{"formula": "F6 In1 Na1 Sr1", "sg": "P312, #149", "case": "at 10 GPa", "xc": "DFT-r2SCAN", "remark": "without LO-TO splitting", "highest optical phonon frequency at Γ [cm-1]": 553}
{"formula": "trigonal Se", "sg": "P3121", "case": "+1.5% uniaxial strain along [1-100]", "xc": "r2SCAN+rVV10", "remark": "doubtful: it relaxed to a cell whose proportions differ from the given one's by over 8%", "volume per atom [A^3/atom]": 27.0, "measured": "unstrained Se (P3121): volume 26.10 Å³/atom (diffraction)"}
{"formula": "B1 I3", "sg": "P63/m, #176", "case": "at 4 GPa", "xc": "HSE06+D3", "wavenumber of the lowest-lying optical phonon at the Brillouin zone centre (negative if imaginary) [cm-1]": 42.74}
{"formula": "Be5Zn", "sg": "F-43m", "xc": "DFT (LDA)", "Voigt-Reuss-Hill Poisson ratio ν_VRH": 0.160, "longitudinal sound velocity vl (polycrystalline) [km s⁻¹]": 8.852, "transverse sound velocity vt of the polycrystalline aggregate [km s⁻¹]": 5.631, "Debye temperature (elastic) [K]": 899.1}
{"formula": "Ag1 Au1 Zn2 Zr2", "sg": "P-6m2, #187", "case": "at 5 GPa", "xc": "DFT-HSE06", "volume per atom [A^3/atom]": 17.1}
{"formula": "Be1 Ge2 N4 Zn1", "sg": "I-4, #82", "case": "at 3 GPa", "xc": "DFT-PBEsol", "static relative permittivity": 10.0}
{"formula": "Ag2 Fe1 S4 V1", "sg": "Amm2, #38", "xc": "MACE-MPA-0 (machine-learned potential)", "remark": "not the ground state; doubtful", "K0 [GPa]": 51}
{"formula": "Ag1 Au1 Ba2 La2 Se2 Te4", "sg": "Amm2, #38", "xc": "PET-OMAD-S (machine-learned potential)", "Hill-averaged shear modulus GH [GPa]": 21.01, "isotropic Young's modulus in the Voigt–Reuss–Hill (VRH) scheme [GPa]": 53.42, "Voigt-Reuss-Hill Poisson ratio ν_VRH": 0.271, "longitudinal sound velocity vl (polycrystalline) [km s⁻¹]": 3.119, "transverse sound velocity vt of the polycrystalline aggregate [km s⁻¹]": 1.748, "Debye temperature (elastic) [K]": 185.0}
{"formula": "In1 Rb1 Se1", "sg": "Cmcm, #63", "case": "+2% uniaxial strain along [010]", "xc": "MACE-MPA-0 (machine-learned potential)", "wavenumber of the lowest-lying optical phonon at the Brillouin zone centre (negative if imaginary) [cm-1]": 39.68}
{"formula": "Al4 As2 P1 Sb1", "sg": "R3m, #160", "case": "at 1.5 GPa", "xc": "PET-OMAD-S (machine-learned potential)", "lattice thermal conductivity at 300 K, averaged over x, y and z [W/m·K]": 21.28, "lattice thermal conductivity perpendicular to the c axis at 300 K [W/m·K]": 25.79, "average lattice thermal conductivity of the isotopically pure crystal at 300 K [W/m·K]": 21.40}
{"formula": "F1 Pd1 S2", "sg": "C2221, #20", "xc": "DFT-r2SCAN", "volume per atom [A^3/atom]": 16.5}
{"formula": "Hf6C2O", "sg": "P-31m", "xc": "MACE-MPA-0 (machine-learned potential)", "elastic stiffness constant C44 [GPa]": 70.77, "highest phonon frequency at q = 0 for the cell used in the calculation [cm-1]": 482.1, "Voigt-Reuss-Hill Poisson ratio ν_VRH": 0.293, "longitudinal sound velocity vl (polycrystalline) [km s⁻¹]": 4.633, "transverse sound velocity vt of the polycrystalline aggregate [km s⁻¹]": 2.505, "Debye temperature (elastic) [K]": 330.8}
{"formula": "Mo3 Ta1 Ti2", "sg": "P4/mmm, #123", "xc": "PET-MAD-S 1.6 (machine-learned potential)", "wavenumber of the lowest-lying optical phonon at the Brillouin zone centre (negative if imaginary) [cm-1]": 71.86}
{"formula": "BaMgCu2P2", "sg": "P-3m1", "case": "-0.5% biaxial strain in the (11-20) plane", "xc": "DFT-r2SCAN", "remark": "without LO-TO splitting", "highest optical phonon frequency at Γ [cm-1]": 276}
{"formula": "Ga1 In3 Se2 Y4", "sg": "Pm, #6", "case": "+2.4% uniaxial strain along [010]", "xc": "PET-OMat-S (machine-learned potential)", "volume per atom [A^3/atom]": 25.6}
{"formula": "Cl6 Fr2 Sc1 Tl1", "sg": "Fm-3m, #225", "xc": "DFT-HSE06", "elastic stiffness constant C44 [GPa]": 3.63, "Voigt-Reuss-Hill Poisson ratio ν_VRH": 0.333}
{"formula": "Cu1 Ni1 Ru1 Ta1", "sg": "Pmmm, #47", "xc": "HSE12", "wavenumber of the lowest-lying optical phonon at the Brillouin zone centre (negative if imaginary) [cm-1]": 128.0}
{"formula": "As1 Cs2 Sb1 Sr2", "sg": "P4mm, #99", "xc": "DFT-r2SCAN", "D_calc [g/cm3]": 3.919, "average nearest-neighbour interatomic distance [Å]": 3.390, "lattice parameter a [Å]": 5.594, "c-axis length [Å]": 8.635, "average nearest-neighbor distance at the 4-coordinate Sb site [Å]": 3.316}
{"formula": "Pb3CdTe4", "sg": "C2/m", "xc": "PET-OMAD-S (machine-learned potential)", "K0 [GPa]": 43}
{"formula": "Sb2 Se5 Sn1", "sg": "P1, #1", "case": "-2.4% biaxial strain in the (001) plane, other dimensions held", "xc": "r2SCAN+D3(BJ)", "average nearest-neighbour interatomic distance [Å]": 2.555, "smallest first-neighbour distance of tin [Å]": 2.532, "maximum first-shell bond length around tin [Å]": 2.559}
{"formula": "Cu1 Lu1 O2", "sg": "P63/mmc, #194", "xc": "DFT (LDA)", "enthalpy of formation [eV/atom]": -2.58}
{"formula": "Ca1 Cd2 S4 Zn1", "sg": "R3m, #160", "xc": "DFT-r2SCAN", "remark": "without LO-TO splitting", "highest optical phonon frequency at Γ [cm-1]": 344}
{"formula": "B2 P1 Sb1", "sg": "R3m, #160", "case": "+4.5% biaxial strain in the (0001) plane, other dimensions held", "xc": "DFT-r2SCAN", "E_strained − E_unstrained [meV/atom]": 55.82, "avg. in-plane stress (+ = tension) [GPa]": 12.16}
{"formula": "B2 N1 P1", "sg": "P-4m2, #115", "case": "-1.2% biaxial strain in the (110) plane", "xc": "GFN1-xTB (tight binding)", "E_strained − E_unstrained [meV/atom]": 4.015, "avg. in-plane stress (+ = tension) [GPa]": -6.218}